First-principles data

[Stillinger-Weber (force field)] ordered Cd0.5Zn0.5Se0.5Te0.5 [Pm], -2% isotropic strain within the (001) plane: elastic strain energy = 7.131 meV per atom, average in-plane normal stress (+ tensile, − compressive) = -2.098 GPa
[CHGNet 0.3.0 (machine-learned potential)] Mg2CdHg3O6 [R3], (0001) biaxial strain, ε∥ = +2%, ε⊥ = 0: elastic strain energy = 7.110 meV per atom, average in-plane normal stress (+ tensile, − compressive) = 3.552 GPa
[r2SCAN+SOC] Ta2GeC [P3m1]: ΔEf = 0.1 eV atom⁻¹
[WC] MoCoSi [Amm2], +1.5% uniaxial strain along [001]: near-Fermi-level density of states (DOS, window half-width ≈ 0.4 eV) = 0.689 states/eV per atom
[Stillinger-Weber (force field)] Hg3SSeTe [P3m1]: elastic stiffness c44 = 16.25 GPa, VRH Poisson's ratio = 0.351, vL (polycrystal) = 3.002 km/s, transverse sound velocity vt of the polycrystalline aggregate = 1.437 km/s, Debye temperature (elastic) = 157.1 K
[DFT (LDA)] ordered In0.5Ga0.25Al0.25P [P-4m2], -1% isotropic strain within the (001) plane: electron band mass = 0.11 mₑ
[DFT-r2SCAN] molybdenum ditelluride (MoTe2), nanosheet: ionization potential (IP) = 5.1 eV
[DFT-PBE] alpha-cristobalite-like carbon dioxide, +0.5% [001] uniaxial strain: volume = 8 Å³ per atom; vs experiment: unstrained CO2 (Pa-3): volume 14.82 Å³/atom (150 K, diffraction)